Relaxed structures from a DFT study of interstitial Mn in As2Se3 (P21/c)

They can include metastable forms and reference structures, such as a clean host or a free molecule. Learned potentials proposed many of the starting structures, and made any amorphous part.

A periodic cell (As48MnSe72, charge -2, atomic moments summing to 3 μB), relaxed in r2SCAN+rVV10:
121
Lattice="0.1042 9.9959 12.0943 -0.1042 9.9959 -12.0943 -12.9675 9.9959 -0.0064" pbc="T T T"
Se -2.498 12.005 -10.651
Se -6.376 15.907 -10.256
As -11.318 18.033 -9.299
As -3.884 13.038 -8.93
Se -4.475 10.928 -7.91
Se -0.173 10.872 -7.863
Se -12.709 16.985 -7.586
Se -8.439 17.012 -7.528
Se -2.301 13.829 -7.272
Se -6.605 13.844 -7.22
As -5.991 11.775 -6.193
As -1.692 11.79 -6.18
As -10.347 21.745 -6.14
As -2.669 8.223 -5.965
As -11.384 18.271 -5.967
As -7.086 18.233 -5.87
Se -2.017 6.198 -4.891
Se -2.013 16.191 -4.894
Se -6.528 16.19 -4.788
Se -10.726 16.297 -4.8
Se -8.931 12.965 -4.58
Se -4.611 13 -4.571
Se -0.291 13.03 -4.586
Se -8.964 22.986 -4.54
Se -0.063 9.196 -4.39
Se -4.175 9.099 -4.238
Se -4.243 19.039 -4.217
Se -8.593 19.207 -4.207
As -4.712 6.983 -3.217
As -0.451 7.117 -3.228
As -4.845 16.929 -3.214
As -0.454 16.981 -3.229
As -9.395 17.267 -2.973
As -10.342 11.908 -2.886
As -6.003 11.952 -2.854
As -1.696 12.032 -2.853
As -6.073 21.942 -2.848
As -10.383 21.976 -2.805
Se -2.316 3.959 -1.92
Se -2.34 14.137 -1.857
Se -10.94 24.136 -1.864
Se -10.893 14.014 -1.845
Se -6.642 14.044 -1.833
Se -10.967 18.532 -1.665
Se -6.129 7.975 -1.484
Se -1.876 7.967 -1.467
Se -1.897 17.953 -1.505
Se -6.208 17.908 -1.446
Se -0.127 1.115 -1.229
Se -8.762 11.088 -1.237
Se -4.429 11.185 -1.178
Se -0.159 11.279 -1.154
Se -4.52 21.148 -1.172
Se -8.843 21.216 -1.096
As -3.808 3.221 -0.172
As -0.597 6.295 -0.149
As -8.159 13.136 -0.141
As -12.414 13.173 -0.136
As -3.821 13.25 -0.128
As -8.115 23.289 -0.128
As -12.461 23.35 -0.127
As -4.717 6.761 0.129
As -4.746 16.72 0.125
As -0.489 16.745 0.093
As -9.081 26.752 0.097
As -9.173 16.371 0.234
Mn -11.431 17.456 0.532
Se -8.454 18.538 1.104
Se -4.099 18.794 1.139
Se -12.784 28.795 1.122
Se -8.422 8.803 1.165
Se -4.085 8.814 1.187
Se -12.954 19.187 1.305
Se -11.048 11.85 1.458
Se -6.735 11.949 1.48
Se -2.405 12.065 1.489
Se -6.734 22.038 1.466
Se -11.025 22.231 1.493
Se -1.955 5.905 1.775
Se -10.695 15.523 1.798
Se -1.972 15.896 1.832
Se -10.614 25.915 1.804
Se -6.14 15.856 1.915
As -2.437 8.077 2.814
As -6.849 17.993 2.8
As -2.564 18.013 2.836
As -11.315 18.581 2.836
As -6.876 8.011 2.863
As -12.408 12.948 3.162
As -8.167 12.965 3.188
As -3.869 13.029 3.204
As -8.087 23.094 3.204
As -12.459 23.154 3.243
Se -8.732 10.865 4.239
Se -4.409 10.898 4.205
Se -0.103 11.032 4.23
Se -8.694 20.969 4.158
Se -3.929 7.027 4.534
Se -8.288 17.037 4.538
Se -4 17.005 4.525
Se -12.567 17.172 4.467
Se -10.859 13.778 4.839
Se -6.614 13.781 4.865
Se -2.361 13.878 4.891
Se -10.864 23.862 4.92
As -5.938 11.733 5.917
As -1.631 11.831 5.924
As -10.217 21.766 5.886
As -6.865 18.217 6.136
As -11.229 18.286 6.125
As -2.581 8.238 6.156
Se -10.581 16.216 7.166
Se -6.197 16.181 7.208
Se -4.547 12.947 7.532
Se -0.219 12.969 7.548
Se -12.738 19.106 7.888
Se -8.368 19.07 7.864
As -8.995 16.955 8.837
As -1.603 11.824 9.206
Se -6.508 14.084 10.222
Se -10.382 17.962 10.583

A periodic cell (As48MnSe72, atomic moments summing to 3.1 μB), relaxed in r2SCAN+rVV10:
121
Lattice="0.1042 9.9959 12.0943 -0.1042 9.9959 -12.0943 -12.9675 9.9959 -0.0064" pbc="T T T"
Se -2.529 12.025 -10.631
Se -6.412 15.914 -10.257
As -11.341 18.052 -9.29
As -3.94 13.044 -8.911
Se -4.519 10.925 -7.91
Se -0.216 10.914 -7.886
Se -12.755 17.014 -7.59
Se -8.43 17.026 -7.55
Se -6.671 13.819 -7.22
Se -2.376 13.833 -7.234
As -6.021 11.767 -6.178
As -1.732 11.782 -6.173
As -10.353 21.767 -6.166
As -2.742 8.246 -5.964
As -7.011 18.231 -5.952
As -11.412 18.298 -6.004
Se -2.067 6.209 -4.915
Se -2.037 16.2 -4.876
Se -10.727 16.299 -4.892
Se -6.448 16.189 -4.849
Se -8.96 13.005 -4.572
Se -4.629 12.987 -4.566
Se -0.328 12.999 -4.565
Se -8.969 23.003 -4.562
Se -0.086 9.206 -4.41
Se -8.507 19.201 -4.298
Se -4.232 9.11 -4.219
Se -4.249 19.067 -4.215
As -0.495 7.113 -3.299
As -4.767 6.986 -3.203
As -4.832 16.947 -3.215
As -0.486 16.964 -3.182
As -9.262 17.205 -3.168
As -10.374 11.987 -2.862
As -6.073 21.966 -2.855
As -6.044 11.974 -2.848
As -1.711 11.98 -2.821
As -10.38 21.994 -2.827
Se -2.364 4.018 -1.917
Se -2.319 14.103 -1.851
Se -10.809 18.536 -1.884
Se -10.959 24.134 -1.866
Se -10.986 14.099 -1.849
Se -6.638 14.09 -1.848
Se -6.19 7.988 -1.482
Se -1.926 8.038 -1.522
Se -6.224 17.933 -1.466
Se -1.918 17.972 -1.479
Se -0.172 1.162 -1.201
Se -8.817 11.18 -1.192
Se -4.478 11.201 -1.171
Se -4.515 21.162 -1.181
Se -0.14 11.23 -1.132
Se -8.82 21.228 -1.137
As -0.734 6.382 -0.217
As -12.508 13.213 -0.153
As -3.845 3.224 -0.149
As -8.144 13.218 -0.135
As -3.821 13.253 -0.126
As -12.46 23.312 -0.129
As -8.122 23.289 -0.136
As -4.797 6.758 0.115
As -4.775 16.752 0.127
As -0.507 16.764 0.123
Mn -11.405 17.35 0.073
As -9.124 26.759 0.117
As -9.088 16.522 0.304
Se -12.821 28.818 1.147
Se -8.462 8.819 1.16
Se -4.131 8.814 1.151
Se -8.496 18.663 1.158
Se -4.138 18.82 1.152
Se -12.63 18.977 1.356
Se -11.088 12.031 1.466
Se -6.752 12.007 1.479
Se -2.417 12.038 1.478
Se -6.759 22.027 1.471
Se -11.017 22.181 1.48
Se -1.945 5.941 1.806
Se -2.005 15.912 1.849
Se -10.653 25.926 1.826
Se -6.188 15.901 1.922
Se -10.723 15.888 2
As -6.9 8.034 2.834
As -2.512 8.095 2.795
As -2.604 18.026 2.848
As -6.851 18.026 2.853
As -11.159 18.141 3.026
As -12.495 13.028 3.204
As -8.152 13.036 3.2
As -3.849 13.029 3.197
As -12.465 23.117 3.205
As -8.146 23.058 3.201
Se -8.754 10.921 4.191
Se -4.415 10.901 4.185
Se -0.075 10.976 4.175
Se -8.733 20.934 4.19
Se -3.914 7.047 4.52
Se -4.046 17 4.534
Se -8.253 17.011 4.576
Se -12.672 17.106 4.646
Se -10.927 13.813 4.878
Se -6.584 13.801 4.877
Se -2.296 13.822 4.874
Se -10.899 23.844 4.903
As -5.928 11.74 5.906
As -1.603 11.769 5.894
As -10.247 21.777 5.912
As -2.579 8.263 6.182
As -6.886 18.25 6.19
As -11.245 18.274 6.251
Se -10.573 16.202 7.233
Se -6.248 16.195 7.23
Se -4.537 12.958 7.519
Se -0.232 12.971 7.525
Se -8.417 19.093 7.899
Se -12.757 19.104 7.961
As -8.993 16.971 8.899
As -1.638 11.892 9.209
Se -6.498 14.106 10.23
Se -10.415 17.982 10.611

A periodic cell (As48MnSe72, charge +2, atomic moments summing to 4.6 μB), relaxed in r2SCAN+rVV10:
121
Lattice="0.1042 9.9959 12.0943 -0.1042 9.9959 -12.0943 -12.9675 9.9959 -0.0064" pbc="T T T"
Se -2.508 12.01 -10.635
Se -6.457 15.898 -10.235
As -11.373 18.03 -9.248
As -3.918 13.018 -8.914
Se -4.5 10.901 -7.913
Se -0.189 10.891 -7.926
Se -12.773 17.019 -7.512
Se -8.459 17.017 -7.526
Se -6.648 13.795 -7.233
Se -2.354 13.794 -7.234
As -6 11.742 -6.18
As -1.707 11.723 -6.217
As -10.356 21.731 -6.24
As -2.75 8.251 -5.915
As -11.357 18.24 -5.931
As -7.06 18.252 -5.942
Se -2.102 6.197 -4.863
Se -10.676 16.185 -4.882
Se -2.072 16.181 -4.869
Se -6.485 16.194 -4.848
Se -8.946 12.968 -4.592
Se -4.596 12.971 -4.58
Se -0.315 12.977 -4.606
Se -8.965 22.993 -4.635
Se -4.249 9.091 -4.183
Se -12.87 19.071 -4.2
Se -8.573 19.124 -4.215
Se -4.264 19.062 -4.193
As -9.057 16.964 -3.282
As -4.831 6.974 -3.182
As -0.518 6.96 -3.21
As -4.857 16.948 -3.198
As -0.515 16.962 -3.181
As -10.445 22.058 -2.979
As -10.345 11.957 -2.856
As -6.012 11.962 -2.856
As -1.705 11.954 -2.903
As -5.978 21.942 -2.878
Se -2.292 4.093 -1.861
Se -10.938 14.077 -1.871
Se -6.596 14.081 -1.863
Se -10.965 24.148 -1.897
Se -2.22 14.048 -1.849
Se -6.242 7.982 -1.461
Se -1.877 8.007 -1.452
Se -10.626 17.822 -1.47
Se -6.245 17.974 -1.475
Se -1.934 17.963 -1.464
Se -8.835 21.187 -1.314
Se -0.135 1.187 -1.178
Se -8.766 11.181 -1.19
Se -4.434 11.182 -1.186
Se -4.439 21.187 -1.184
Se -0.112 11.213 -1.118
As -12.468 23.332 -0.168
As -3.793 3.25 -0.135
As -12.449 13.236 -0.147
As -8.119 13.23 -0.148
As -3.79 13.23 -0.14
As -8.147 23.225 -0.132
Mn -10.804 19.992 -0.005
As -4.852 6.746 0.133
As -0.498 6.762 0.129
As -4.855 16.759 0.138
As -0.527 16.758 0.145
As -9.164 26.746 0.139
As -9.145 16.65 0.159
Se -8.533 18.774 1.114
Se -8.511 8.807 1.176
Se -4.207 8.801 1.183
Se -4.211 18.807 1.184
Se -12.846 28.803 1.18
Se -12.776 18.796 1.304
Se -6.768 21.981 1.45
Se -11.053 12.011 1.454
Se -6.712 12.025 1.461
Se -2.401 12.014 1.473
Se -10.986 22.16 1.461
Se -6.424 15.939 1.847
Se -1.975 5.951 1.87
Se -10.647 15.834 1.888
Se -2.049 15.908 1.861
Se -10.676 25.905 1.861
As -6.943 8.027 2.842
As -2.667 8.046 2.876
As -6.94 18.034 2.901
As -2.633 18.027 2.854
As -11.168 17.924 2.969
As -12.48 13.013 3.164
As -8.13 13.025 3.179
As -3.789 13.038 3.196
As -8.127 23.028 3.208
As -12.556 23.019 3.272
Se -8.719 10.903 4.163
Se -4.382 10.923 4.19
Se -0.073 10.864 4.212
Se -8.743 20.912 4.191
Se -4.038 7.003 4.589
Se -12.648 16.99 4.625
Se -8.329 17.01 4.604
Se -4.049 17.018 4.578
Se -10.92 13.795 4.847
Se -2.161 13.793 4.846
Se -6.573 13.806 4.867
Se -10.937 23.799 4.873
As -1.585 11.736 5.94
As -5.906 11.756 5.902
As -10.257 21.744 5.921
As -2.635 8.235 6.19
As -11.257 18.252 6.23
As -6.938 18.264 6.215
Se -10.589 16.192 7.238
Se -6.29 16.194 7.232
Se -4.504 12.989 7.503
Se -0.186 12.97 7.524
Se -12.789 19.084 7.922
Se -8.457 19.095 7.924
As -9.029 16.973 8.921
As -1.599 11.963 9.25
Se -6.565 14.04 10.221
Se -10.456 17.975 10.632

A periodic cell (As24MnSe36, charge +1, atomic moments summing to 3.8 μB), relaxed in r2SCAN+rVV10 with forces of up to 0.15 eV/Å left:
61
Lattice="0 9.9959 0 0.1042 0 12.0943 12.9675 0 0.0064" pbc="T T T"
As 3.836 6.826 0.118
As 8.091 6.778 0.166
As 12.385 6.826 0.16
Se 0.34 8.835 1.207
Se 8.718 8.826 1.222
Se 4.459 8.859 1.206
Se 1.91 2.274 1.423
Se 10.456 1.938 1.499
Se 6.238 2.05 1.507
Se 2.342 5.891 1.804
Se 6.571 5.907 1.863
Se 10.91 5.935 1.851
Mn 12.755 1.169 2.348
As 1.814 7.933 2.945
As 5.997 8.019 2.879
As 10.296 8.031 2.877
As 0.452 3.502 3.1
As 4.815 3.05 3.222
As 9.172 3.028 3.274
Se 4.192 0.906 4.149
Se 8.582 0.909 4.247
Se 12.836 0.47 4.649
Se 0.339 6.893 4.577
Se 4.608 6.962 4.589
Se 8.944 6.98 4.597
Se 10.905 3.755 4.818
Se 1.952 3.761 4.925
Se 6.388 3.793 4.895
As 2.661 1.656 5.877
As 7.033 1.733 5.936
As 11.312 1.71 6.016
As 1.686 8.162 6.207
As 6.007 8.21 6.177
As 10.369 8.176 6.209
Se 2.339 6.133 7.274
Se 10.991 6.13 7.285
Se 6.655 6.171 7.253
Se 4.113 2.917 7.464
Se 8.44 2.964 7.524
Se 12.773 2.907 7.584
Se 0.167 9.017 7.92
Se 8.83 9.038 7.9
Se 4.487 9.064 7.877
As 3.915 6.965 8.911
As 8.21 6.956 8.93
As 12.549 6.932 8.959
As 2.767 1.94 9.229
As 7.047 1.936 9.237
As 11.327 1.931 9.273
Se 2.192 4.109 10.136
Se 10.719 4.086 10.217
Se 6.599 4.071 10.298
Se 2.517 8.011 10.613
Se 6.815 8 10.638
Se 11.126 8.028 10.648
Se 4.356 1.212 10.914
Se 8.605 1.152 10.927
Se 12.939 1.244 10.957
As 0.616 3.388 11.807
As 9.167 3.28 11.87
As 4.985 3.265 11.965

A periodic cell (As24MnSe36, charge +1, atomic moments summing to 3.9 μB), relaxed in r2SCAN+rVV10:
61
Lattice="0 9.9959 0 0.1042 0 12.0943 12.9675 0 0.0064" pbc="T T T"
As 8.113 6.666 0.149
As 3.655 6.761 0.06
As 12.351 6.751 0.086
Se 0.078 8.8 1.109
Se 4.396 8.779 1.113
Se 8.664 8.773 1.129
Se 6.232 1.893 1.516
Se 10.651 1.899 1.504
Se 1.956 1.98 1.48
Se 2.187 5.882 1.799
Se 6.508 5.856 1.784
Se 10.847 5.926 1.824
As 1.625 8.013 2.799
As 5.947 7.98 2.797
As 10.262 8.059 2.802
As 0.577 3.044 3.193
As 4.869 3.025 3.205
As 9.19 2.952 3.17
Se 8.571 0.867 4.225
Se 12.983 0.937 4.238
Se 4.312 0.931 4.28
Se 0.185 7.012 4.495
Se 4.55 7.017 4.546
Se 8.884 7.046 4.536
Se 6.479 3.846 4.811
Se 10.715 3.806 4.832
Se 2.179 3.866 4.81
As 2.79 1.846 5.942
As 7.051 1.79 5.905
As 11.433 1.796 5.915
As 1.576 8.268 6.084
As 5.934 8.309 6.1
As 10.305 8.294 6.108
Se 2.195 6.199 7.153
Se 6.723 6.159 7.249
Se 10.919 6.217 7.163
Se 8.514 2.985 7.504
Se 4.213 3.095 7.535
Se 12.806 3.063 7.5
Se 4.418 9.213 7.695
Se 0.092 9.113 7.831
Se 8.808 9.157 7.827
As 8.419 6.97 8.817
As 3.613 7.156 8.8
As 12.473 6.996 8.856
As 7.159 1.923 9.195
As 11.445 2.004 9.224
As 2.774 2.07 9.216
Mn 5.613 5.851 9.432
Se 2.217 4.146 10.301
Se 10.845 4.083 10.291
Se 6.668 3.966 10.5
Se 6.837 7.882 10.535
Se 11.065 8.009 10.579
Se 2.328 8.054 10.613
Se 4.31 1.135 10.845
Se 8.713 1.135 10.87
Se 13.035 1.206 10.868
As 9.386 3.145 12.013
As 0.671 3.229 11.98
As 4.913 3.083 12.063

A periodic cell (As24MnSe36, charge +1, atomic moments summing to 3.8 μB), relaxed in r2SCAN+rVV10 with forces of up to 0.18 eV/Å left:
61
Lattice="0 9.9959 0 0.1042 0 12.0943 12.9675 0 0.0064" pbc="T T T"
As 3.762 6.83 0.104
As 8.075 6.785 0.119
As 12.427 6.8 0.126
Se 8.743 8.815 1.196
Se 0.062 8.86 1.185
Se 4.41 8.861 1.195
Se 6.263 2.022 1.538
Se 1.92 2.074 1.508
Se 10.574 2.07 1.499
Se 6.536 5.931 1.815
Se 10.906 5.91 1.818
Se 2.246 5.975 1.801
As 5.979 8.038 2.846
As 1.666 8.081 2.812
As 10.284 7.995 2.861
As 4.838 3.036 3.24
As 0.509 3.052 3.235
As 9.145 3.066 3.204
Se 4.241 0.909 4.233
Se 8.592 0.926 4.198
Se 12.888 0.917 4.219
Se 8.848 6.925 4.535
Se 0.312 6.951 4.511
Se 4.587 6.989 4.56
Se 2.054 3.838 4.928
Se 6.404 3.811 4.914
Se 10.704 3.826 4.892
As 11.29 1.719 5.855
As 7.093 1.753 5.936
As 2.799 1.812 5.971
As 1.765 8.101 6.075
As 10.232 8.152 6.127
As 5.986 8.219 6.16
Se 2.328 6.14 7.281
Se 10.921 6.144 7.257
Se 6.614 6.189 7.257
Se 12.683 2.948 7.548
Se 8.483 2.999 7.545
Se 4.261 3.069 7.512
Se 12.962 8.981 7.612
Se 4.447 9.13 7.838
Se 8.778 9.092 7.849
Mn 0.907 0.958 8.64
As 3.898 7.042 8.906
As 8.19 6.999 8.907
As 12.464 6.952 8.934
As 11.163 1.947 9.286
As 7.094 1.973 9.272
As 2.952 2.182 9.312
Se 6.497 4.087 10.281
Se 10.763 4.148 10.279
Se 2.192 4.246 10.403
Se 6.797 8.037 10.619
Se 11.09 8.009 10.611
Se 2.465 8.071 10.589
Se 12.864 1.213 10.875
Se 4.349 1.21 10.977
Se 8.655 1.225 10.969
As 4.995 3.277 12.029
As 9.27 3.311 12.003
As 0.67 3.352 12.014

A periodic cell (As24MnSe36, charge -1, atomic moments summing to 2.4 μB), relaxed in r2SCAN+rVV10 with forces of up to 0.12 eV/Å left:
61
Lattice="0 9.9959 0 0.1042 0 12.0943 12.9675 0 0.0064" pbc="T T T"
As 3.861 6.761 0.146
As 12.529 6.821 0.113
As 8.129 6.773 0.163
Se 4.49 8.848 1.172
Se 8.819 8.82 1.225
Se 0.199 8.86 1.179
Se 1.849 2.031 1.46
Se 10.499 2.174 1.54
Se 6.306 1.854 1.798
Se 2.321 5.918 1.846
Se 11.025 5.922 1.795
Se 6.618 5.96 1.876
As 1.762 8.048 2.844
As 10.373 7.985 2.88
As 6.046 8.11 2.871
As 4.576 2.989 3.142
As 9.318 3.61 3.084
As 0.448 3.013 3.192
Mn 7.403 2.313 3.903
Se 4.095 0.863 4.246
Se 12.845 0.885 4.19
Se 8.832 0.497 4.503
Se 9.006 6.872 4.587
Se 0.348 7.037 4.57
Se 4.59 7.186 4.59
Se 5.97 4.027 4.765
Se 2.023 3.785 4.872
Se 10.778 3.834 4.946
As 11.315 1.703 5.909
As 2.645 1.733 5.963
As 7.294 1.34 6.107
As 10.36 8.145 6.208
As 6.082 8.233 6.218
As 1.738 8.251 6.191
Se 6.682 6.119 7.22
Se 2.395 6.187 7.221
Se 11.084 6.124 7.269
Se 4.111 2.926 7.528
Se 8.507 2.925 7.528
Se 12.756 2.935 7.542
Se 0.198 9.086 7.886
Se 4.579 9.075 7.944
Se 8.87 8.956 7.955
As 8.243 6.843 8.925
As 3.96 6.948 8.906
As 12.62 6.974 8.924
As 11.318 1.968 9.245
As 2.681 1.978 9.267
As 7.084 1.99 9.252
Se 6.491 4.16 10.123
Se 2.032 4.106 10.191
Se 10.77 4.1 10.233
Se 2.574 7.99 10.622
Se 6.865 7.963 10.611
Se 11.184 7.992 10.615
Se 12.871 1.196 10.946
Se 8.598 1.209 10.985
Se 4.319 1.334 10.958
As 0.559 3.263 11.94
As 9.225 3.293 11.946
As 5.019 3.4 11.875

A periodic cell (As24MnSe36, charge -1, atomic moments summing to 2.4 μB), relaxed in r2SCAN+rVV10 with forces of up to 0.18 eV/Å left:
61
Lattice="0 9.9959 0 0.1042 0 12.0943 12.9675 0 0.0064" pbc="T T T"
As 3.483 6.659 0.023
As 12.742 6.955 0.005
As 8.233 6.705 0.172
Se 4.27 8.673 1.068
Se 8.789 8.776 1.219
Se 10.593 2.049 1.447
Se 6.258 1.95 1.496
Se 1.958 2.013 1.462
Se 12.725 8.85 1.466
Se 6.597 5.795 1.718
Se 1.978 5.84 1.782
Se 10.746 5.768 1.967
As 5.807 7.825 2.779
As 10.362 7.899 2.851
As 1.599 7.965 2.869
As 9.218 3.14 3.148
As 0.521 3.012 3.171
As 4.856 3.045 3.181
Se 8.615 0.987 4.146
Se 4.282 0.932 4.208
Se 12.929 0.889 4.207
Se 4.313 6.677 4.247
Se 0.315 6.939 4.65
Se 10.833 3.811 4.809
Se 6.421 3.873 4.832
Se 8.626 7.057 4.751
Se 2.059 3.824 4.865
As 6.845 8.6 5.615
As 11.362 1.738 5.898
As 2.755 1.772 5.907
As 7.096 1.782 5.863
As 1.783 8.269 6.103
As 10.285 8.217 6.214
Mn 5.164 7.211 6.46
Se 10.96 6.14 7.179
Se 2.717 6.317 7.218
Se 6.823 5.783 7.404
Se 8.577 2.814 7.526
Se 12.786 2.923 7.519
Se 4.149 3.029 7.493
Se 4.508 9.433 7.608
Se 0.242 9.043 7.801
Se 8.823 8.998 7.978
As 12.608 6.915 8.778
As 4.269 7.436 8.782
As 8.296 6.833 8.966
As 2.783 1.934 9.197
As 7.089 1.902 9.237
As 11.415 1.881 9.254
Se 2.163 4.045 10.214
Se 10.843 4.023 10.21
Se 6.466 4.024 10.256
Se 11.279 7.993 10.497
Se 6.921 7.936 10.637
Se 1.927 7.851 10.826
Se 4.327 1.112 10.86
Se 8.642 1.147 10.935
Se 12.994 1.116 10.923
As 0.65 3.199 11.928
As 9.299 3.234 11.921
As 4.979 3.148 11.968

A periodic cell (As24MnSe36, charge -2, atomic moments summing to 3.1 μB), relaxed in r2SCAN+rVV10 with forces of up to 0.10 eV/Å left:
61
Lattice="0 9.9959 0 0.1042 0 12.0943 12.9675 0 0.0064" pbc="T T T"
As 0.928 3.204 0.082
As 3.685 6.721 0.099
As 12.274 6.699 0.107
As 8.016 6.873 0.097
Se 0.051 8.711 1.194
Se 4.271 8.796 1.158
Se 8.691 8.9 1.186
Se 6.201 2.079 1.405
Se 1.957 1.816 1.775
Se 2.186 5.789 1.803
Se 10.726 5.929 1.831
Se 6.509 5.966 1.801
Se 10.992 1.46 1.852
As 5.871 8.055 2.822
As 1.572 7.887 2.861
As 10.247 8.061 2.86
As 9.409 2.745 3.124
As 4.868 3.05 3.184
As 0.464 2.786 3.369
Se 4.346 0.918 4.201
Se 8.599 0.8 4.304
Se 0.178 6.882 4.574
Se 4.526 7.008 4.556
Se 8.841 7.026 4.578
Se 0.053 0.736 4.684
Se 6.577 3.817 4.736
Se 10.751 3.687 4.937
Se 2.075 3.772 4.909
As 7.072 1.801 5.929
As 2.878 1.771 5.956
As 1.626 8.196 6.11
As 11.348 1.707 6.166
As 10.255 8.229 6.181
As 5.862 8.31 6.173
Se 6.574 6.236 7.201
Se 2.141 6.124 7.267
Se 10.88 6.183 7.255
Se 4.402 3.083 7.359
Se 8.47 2.997 7.558
Se 12.666 3.002 7.74
Se 0.122 9.072 7.819
Se 4.29 9.116 7.768
Se 8.741 9.133 7.879
As 3.753 6.805 8.871
As 8.102 7.031 8.884
As 12.475 6.984 8.907
As 2.847 2.377 9.092
As 7.001 2.037 9.264
As 11.599 1.626 9.453
Se 2.438 4.534 10.004
Se 6.363 4.18 10.179
Se 10.715 4.448 10.401
Se 2.401 7.927 10.59
Se 6.694 8.075 10.588
Se 11.109 8.1 10.625
Se 4.233 1.319 10.823
Se 0.424 1.122 10.922
Se 8.596 1.427 10.97
Mn 11.487 2.647 11.853
As 4.878 3.324 11.915
As 9.167 3.574 11.951

A periodic cell (As24MnSe36, atomic moments summing to 3.1 μB), relaxed in r2SCAN+rVV10 with forces of up to 0.12 eV/Å left:
61
Lattice="0 9.9959 0 0.1042 0 12.0943 12.9675 0 0.0064" pbc="T T T"
As 4.786 3.374 0.015
As 12.44 6.736 0.126
As 3.795 6.766 0.145
As 8.114 6.777 0.117
Se 0.106 8.804 1.146
Se 4.451 8.815 1.199
Se 8.773 8.821 1.156
Se 10.539 2.019 1.362
Se 1.852 2.009 1.469
Se 6.29 2.098 1.468
Se 6.601 5.921 1.837
Se 10.91 5.891 1.825
Se 2.269 5.928 1.85
As 1.672 8.047 2.83
As 10.348 8.018 2.814
As 6.03 8.038 2.852
As 9.163 3.042 3.119
As 0.433 2.994 3.193
As 4.926 3.121 3.196
Se 8.581 0.931 4.116
Se 12.883 0.869 4.204
Se 4.301 1.014 4.173
Se 8.954 6.997 4.538
Se 0.29 7.025 4.556
Se 4.624 7.043 4.578
Se 6.663 3.906 4.699
Se 1.994 3.826 4.828
Se 10.729 3.789 4.829
As 7.061 1.836 5.811
As 11.34 1.726 5.888
As 2.845 1.877 5.944
As 10.418 8.143 6.131
As 6.032 8.241 6.186
As 1.672 8.274 6.162
Se 4.359 3.402 7.066
Se 11.054 6.099 7.205
Se 2.341 6.22 7.198
Se 6.705 6.186 7.224
Se 8.496 2.909 7.492
Se 12.772 2.885 7.514
Se 8.928 9.034 7.831
Se 0.15 9.06 7.893
Se 4.487 9.097 7.873
As 12.576 6.929 8.896
As 3.906 6.975 8.883
As 8.268 6.965 8.892
As 7.245 1.46 8.952
As 11.32 1.93 9.225
Mn 5.026 2.596 9.182
As 2.677 1.808 9.389
Se 2.09 3.969 10.244
Se 10.751 4.079 10.168
Se 6.272 4.297 10.402
Se 11.146 7.941 10.6
Se 2.503 7.979 10.617
Se 6.864 8.028 10.587
Se 8.571 1.187 10.901
Se 12.825 1.151 10.946
Se 4.285 1.186 11.094
As 9.231 3.287 11.891
As 0.522 3.207 11.968

A periodic cell (As24MnSe36, charge +3, net moment 4 μB), relaxed in HSE06:
61
Lattice="0 9.9959 0 0.1042 0 12.0943 12.9675 0 0.0064" pbc="T T T"
Mn 2.166 9.99 0.005
As 12.502 6.837 0.141
As 3.825 6.687 0.185
As 8.074 6.752 0.177
Se 4.458 8.783 1.131
Se 8.679 8.805 1.208
Se 0.235 8.85 1.34
Se 1.977 2.104 1.406
Se 6.203 2.009 1.472
Se 10.568 2.033 1.463
Se 6.486 5.956 1.846
Se 2.32 5.865 1.89
Se 11.008 6.043 1.857
As 6.008 8.043 2.9
As 10.25 8.095 2.873
As 1.851 7.934 2.981
As 4.839 3.03 3.212
As 9.25 3.062 3.198
As 0.313 2.957 3.304
Se 12.886 0.797 4.243
Se 4.226 0.933 4.2
Se 8.666 0.986 4.223
Se 0.362 7.039 4.638
Se 4.599 7.043 4.589
Se 8.933 7.025 4.589
Se 10.996 3.766 4.769
Se 1.947 3.774 4.852
Se 6.41 3.799 4.861
As 2.671 1.733 5.863
As 11.406 1.71 5.941
As 7.094 1.771 5.895
As 10.303 8.22 6.216
As 1.758 8.253 6.24
As 5.991 8.28 6.172
Se 10.985 6.191 7.248
Se 2.482 6.213 7.254
Se 6.406 6.224 7.341
Se 4.067 2.947 7.465
Se 12.801 2.944 7.523
Se 8.464 2.967 7.521
Se 8.732 9.007 7.887
Se 0.204 9.055 7.903
Se 4.508 9.191 7.868
As 4.115 7.031 8.802
As 8.149 6.93 8.913
As 12.557 6.959 8.897
As 2.581 2.051 9.123
As 7.146 1.896 9.236
As 11.391 1.946 9.213
Se 2.112 4.119 10.214
Se 6.387 3.948 10.252
Se 10.913 4.034 10.264
Se 6.828 7.959 10.646
Se 11.196 7.981 10.639
Se 2.455 7.879 10.697
Se 4.198 1.136 10.763
Se 8.718 1.188 10.902
Se 12.94 1.204 10.979
As 9.324 3.241 11.933
As 0.607 3.298 11.921
As 4.895 3.15 11.967
